Computed values

Compound & Symmetry & Case & Theory & Remark & Result & lab value \\
\hline
RbBrF2 & P63/mmc & +2% biaxial strain in the (0001) plane, other dimensions held & SevenNet-0 (machine-learned potential) & without LO-TO splitting & highest zone-center phonon frequency 423 cm⁻¹ & - \\
LiTlInNbTe4 & I222 & - & PBE0 & - & calculated band gap 2.17 eV & - \\
zinc-blende InP & - & -2% biaxial strain in the (110) plane & PBEsol & - & volume 24.8 Å³ per atom & unstrained InP (F-43m): volume 25.03 Å³/atom (diffraction) \\
tetragonal Li$_{2}$InGaTe$_{4}$ & No. 82 & - & LDA & - & volume 29.9 Å³ per atom & - \\
hexagonal CrSnO$_{2}$ & No. 194 & - & LDA+SOC & - & density of states within about 0.2 eV of the Fermi level 0.162 states/eV per atom; largest spin moment on one atom 2.791 μB; largest orbital moment on one atom, in size 0.039 μB & - \\
Li3VSe2Te2 & Cmm2 & - & PBEsol & - & transverse speed of sound in a polycrystal 0.974 km/s; elastic Debye temperature 104.1 K & - \\
monoclinic ZrSn$_{2}$S$_{4}$Se$_{2}$ & No. 8 & +1.5% biaxial strain in the (010) plane, other dimensions held & r2SCAN+D3(BJ) & - & energy relative to the unstrained cell 2.548 meV/atom; mean in-plane stress, positive in tension 1.070 GPa & - \\
rhombohedral LiZnH$_{3}$ & No. 167 & - & MACE-MPA-0 (machine-learned potential) & - & formation energy -0.14 eV per atom & - \\
BaSrAuSb & F-43m & - & r2SCAN & - & bulk modulus 37 GPa & - \\
monoclinic ordered Hf$_{0.75}$Zr$_{0.25}$O$_{2}$ & No. 12 & - & r2SCAN & - & volume 12.6 Å³ per atom & - \\
Sc3NiIn2 & P4/mmm & - & PBEsol & - & density of states within about 0.2 eV of the Fermi level 0.645 states/eV per atom; spin polarisation near the Fermi level 7.59 %; shear modulus (Hill average) 44.47 GPa; Young's modulus (Hill average) 113.7 GPa; elastic constant C11 143.8 GPa; elastic constant C12 45.23 GPa & - \\
tetragonal ZrTi$_{2}$Ga$_{4}$ & No. 139 & - & AM05 & - & density of states within about 0.2 eV of the Fermi level 0.694 states/eV per atom & - \\
Hf3Si4C7 & R3m & on the lattice of Ti3Si4C7 & r2SCAN & - & calculated band gap 1.04 eV & - \\
hexagonal LiHf$_{4}$InC$_{2}$ & No. 187 & - & HSE06 & - & density of states within about 0.2 eV of the Fermi level 0.431 states/eV per atom & - \\
orthorhombic MoRuNi$_{2}$ & No. 25 & - & r2SCAN & - & resistivity at 300 K 26.0 μΩ cm & - \\
monoclinic Ga$_{2}$Te$_{2}$S & No. 9 & - & r2SCAN & - & density 4.670 g/cm³; mean distance to the nearest neighbour 2.435 Å; lattice constant a 10.69 Å; lattice constant b 10.29 Å; lattice constant c 7.293 Å; β of the conventional cell 130.8 ° & - \\